{"formula": "fcc iron", "case": "-0.5% uniaxial strain along [110]", "xc": "LDA", "magnetic moment [μB/atom]": 2.38, "measured": "Fe (fcc, Fm-3m): saturation moment per atom 2.5 μB (film, metastable fcc, epitaxial, high-spin, lattice constant 3.65 A)"}
{"formula": "Pt4Ni2Pd3", "sg": "Immm", "xc": "r2SCAN", "magnetic moment [μB/atom]": 0.42}
{"formula": "La3TiAl2O9", "sg": "P-3m1, no. 164", "case": "-1.5% biaxial strain in the (11-20) plane", "xc": "r2SCAN", "magnetic moment [μB/atom]": 0.07}
{"formula": "Fe2Ni9As", "sg": "P4/mmm, no. 123", "xc": "MGGAC", "magnetic moment [μB/atom]": 1.00}
{"formula": "SrBiFeNbO6", "sg": "R3, no. 146", "xc": "B1WC", "magnetic moment [μB/atom]": 0.40}
{"formula": "UIr2Si2", "sg": "I4/mmm", "xc": "r2SCAN", "magnetic moment [μB/atom]": 0.00}
{"formula": "SrCuCrS3", "sg": "Cmcm, no. 63", "case": "spins up-up-down", "xc": "PBEsol", "magnetic moment [μB/atom]": 0.17}
{"formula": "RhPd3", "sg": "Pmmm, no. 47", "xc": "HSE12s", "remark": "doubtful", "magnetic moment [μB/atom]": 0.74}
{"formula": "MgV4Co5", "sg": "P4/mmm, no. 123", "xc": "PBEsol", "magnetic moment [μB/atom]": 0.64}
{"formula": "MnNi5", "sg": "P-62m, no. 189", "case": "-0.75% biaxial strain in the (0001) plane", "xc": "PBEsol", "magnetic moment [μB/atom]": 0.94}
{"formula": "CoIn", "sg": "Pm-3m", "xc": "MS2", "magnetic moment [μB/atom]": 0.41}
{"formula": "CrPt2Cd", "sg": "P4/mmm, no. 123", "case": "-2.4% uniaxial strain along [110]", "xc": "r2SCAN", "magnetic moment [μB/atom]": 0.00}
{"formula": "TiTa2VS8", "sg": "P2/m", "xc": "r2SCAN+D3(BJ)", "magnetic moment [μB/atom]": 0.16}
{"formula": "Cr8Co", "sg": "I4/mmm, no. 139", "case": "+1.2% uniaxial strain along [100]", "xc": "PBEsol", "magnetic moment [μB/atom]": 0.26}
{"formula": "L10 iron platinum", "sg": "P4/mmm, no. 123", "case": "at 4 GPa", "xc": "r2SCAN", "magnetic moment [μB/atom]": 1.80, "measured": "FePt (P4/mmm) at ambient pressure: net moment 1.7 μB/atom"}
{"formula": "ordered SrMn2Si1.5Ge0.5", "sg": "Amm2, no. 38", "xc": "optB86b-vdW", "magnetic moment [μB/atom]": 0.76}
{"formula": "Cr2Te3", "sg": "R-3", "case": "on the lattice of Ti2Te3", "xc": "HSE06", "magnetic moment [μB/atom]": 1.21, "measured": "unstrained Cr2Te3 (P-31c): net moment 0.8 μB/atom (from magnetisation measurements)"}
{"formula": "In2CuCrS4", "sg": "Amm2, no. 38", "xc": "HSE06", "magnetic moment [μB/atom]": 0.62}
{"formula": "IrNi5", "sg": "P-62m", "case": "+1.5% biaxial strain in the (0001) plane, other dimensions held", "xc": "PBEsol", "magnetic moment [μB/atom]": 0.68}
{"formula": "VSe", "sg": "Cmcm", "case": "+3% uniaxial strain along [010], other dimensions held", "xc": "LDA+U", "magnetic moment [μB/atom]": 0.00}
{"formula": "RuRh3Co2", "sg": "P3m1", "xc": "LDA", "magnetic moment [μB/atom]": 0.53}
{"formula": "LiCe2OsO6", "sg": "P21/c", "xc": "HSE06", "magnetic moment [μB/atom]": 0.10}
{"formula": "VPt2Se6", "sg": "P-3m1, no. 164", "case": "on the lattice of VPt2S6", "xc": "rev-vdW-DF2", "magnetic moment [μB/atom]": 0.12}
{"formula": "Fe3Al2Ga", "sg": "P-3m1, no. 164", "xc": "r2SCAN", "magnetic moment [μB/atom]": 1.00}